Simulation summary

According to DFT-PBEsol, Ti$_{4}$CrZn$_{3}$Ga$_{8}$ (P4/mmm) (remark: the magnetic order is undecided) has a maximum atomic magnetic moment μ$_{max}$ of 0.89 μB, a μ_0M_s of 0.00 T, a magnitude of the spin polarization at the Fermi level of 0.00 % and an energy by which FM order is favored over the best competing order of -1 meV per magnetic atom. According to HSE06 fit to orders, Ni14O13F2 (R-3m) (transition: Néel) has a Curie–Weiss temperature Θ$_{CW}$ from a spin-model fit to HSE06 energies of magnetic orders of -369 K. According to r²SCAN+U, Co4B6O13 (I-43m) has a mean atomic volume of 9.1 Å³ per atom. When it is measured, the volume is 9.11 Å³/atom (diffraction). At the r²SCAN+rVV10 level, a (111)-oriented surface of Fr$_{2}$Te (Fm$\bar{3}$m) shows an ionization potential (IP) of 3.06 eV.